| Formula | Space group | System | Theory | Remark | Result | experiment |
|---|---|---|---|---|---|---|
| EuAsCl | Pnma | - | DFT (PBE) | - | volume 25.9 Å³ per atom | - |
| K2TcO3 | C2/m | - | r2SCAN meta-GGA | - | density 4.36 g/cm³; cohesive energy 4.39 eV/atom | - |
| BiNiSe | P2₁3, No. 198 | - | r2SCAN meta-GGA | the magnetic order is undecided | largest atomic moment 0.14 μB; magnetisation 0.02 T; size of the spin polarisation at Fermi level 32 %; lead of parallel spins over the best other order 0.0 meV per magnetic atom | - |
| Ba18Dy7Ga5O36 | Amm2 | - | HSE06 hybrid DFT | - | volume 17.1 Å³ per atom | - |
| AcHfF₇ | P2₁/m, No. 11 | - | r2SCAN with spin-orbit coupling | - | spin splitting at the valence edge in r2SCAN 0.000 meV; Rashba coefficient of the valence edge in r2SCAN 0.00 eV Å; spin splitting at the conduction edge in r2SCAN 0.000 meV; Rashba coefficient of the conduction edge in r2SCAN 0.00 eV Å; valley splitting of the valence edge in r2SCAN 0.000 meV | - |
| cubic CoO | Fm3̄m, No. 225 | start: HSE06 | G0W0 from HSE06 | - | band gap by G0W0 from HSE06 3.72 eV; least direct gap within one spin by G0W0 from HSE06 4.69 eV; splitting of the conduction edge between the spins by G0W0 from HSE06 0.00 eV; splitting of the valence edge between the spins by G0W0 from HSE06 0.00 eV | - |
| VWO₄ | C2/m, No. 12 | - | r2SCAN+rVV10 | - | largest atomic moment 1.38 μB; magnetisation 0.37 T; size of the spin polarisation at Fermi level 100 %; lead of parallel spins over the best other order 14 meV per magnetic atom | - |
| Cs₃FeS₃ | R3m, No. 160 | - | r2SCAN meta-GGA | - | volume 37.3 Å³ per atom | - |
| Fe₇O₉F₃ | P1, No. 1 | - | r2SCAN+U | - | density 4.76 g/cm³; energy above competing phases 42 meV/atom | - |
| LuHCl2 | P63/mmc | - | HSE06 hybrid DFT | - | theoretical band gap 5.60 eV | - |
| CdGeO3 | C222 | - | r2SCAN meta-GGA | - | density 4.84 g/cm³; energy above competing phases 138 meV/atom; cohesive energy 4.20 eV/atom | CdGeO3 (diopside type, C2/c): density = 5.7 g/cm³ (direct density measurement) |
| Na₂ZnTiO₄ | P1, No. 1 | - | DD-r2SCANH with spin-orbit coupling | - | theoretical band gap 6.84 eV | - |
| PbCu₂S₂ | P3̄m1, No. 164 | - | r2SCAN+rVV10 | - | formation energy -0.35 eV per atom | - |
| LaFeNi₃Cu | P6̄m2, No. 187 | - | r2SCAN meta-GGA | - | magnetic moment 0.62 μB per atom | - |
| CaScPd6Ge | R-3m | no spin | r2SCAN meta-GGA | - | density 8.43 g/cm³; cohesive energy 4.55 eV/atom; states at Fermi level 0.253 per eV per atom | - |
| Au₂PdSn | Pmmn, No. 59 | - | r2SCAN meta-GGA | - | volume 17.8 Å³ per atom | - |
| CsLuO₂ | P6₃/mmc, No. 194 | - | r2SCAN meta-GGA | - | electronic permittivity by r2SCAN 3.94 | - |
| CoMnIn₂O₆ | R3, No. 146 | - | r2SCAN+U | - | formation energy -1.76 eV per atom | - |
| Ac4Cu3IrO12 | C2/m | - | r2SCAN meta-GGA | - | density 9.75 g/cm³; energy above competing phases -6 meV/atom; cohesive energy 5.64 eV/atom | - |
| Rb₂NdScSe₄ | R3m, No. 160 | - | HSE06 hybrid DFT | 4f levels left out | theoretical least direct gap 3.06 eV | - |
| IrGe | P6₃mc, No. 186 | - | r2SCAN meta-GGA | - | formation energy -0.32 eV per atom | IrGe (Pnma): formation enthalpy = -66.2 kJ/mol (by direct synthesis calorimetry) |
| MgTi₂Tl | P4/mmm, No. 123 | - | r2SCAN meta-GGA | - | volume 19.2 Å³ per atom | - |
| LiScSe₂ | P3̄m1, No. 164 | - | HSEsol | - | theoretical band gap 1.78 eV | - |
| CaCuN | P4/mmm | - | r2SCAN+rVV10 | - | density 4.30 g/cm³; energy above competing phases 90 meV/atom; cohesive energy 4.31 eV/atom; states at Fermi level 0.16 per eV per atom | - |